First-principles data

[DFT-PBEsol] YSeH [#187]: unit cell dimension a = 3.793 Å, unit-cell edge length c = 3.850 Å, mass density = 5.847 g/cm^3, mean nearest-neighbor separation = 2.432 Å, d_min(Se–first shell) = 2.916 Å, maximum distance from Se to its first-shell neighbors = 2.916 Å [experiment: a = 3.833 Å]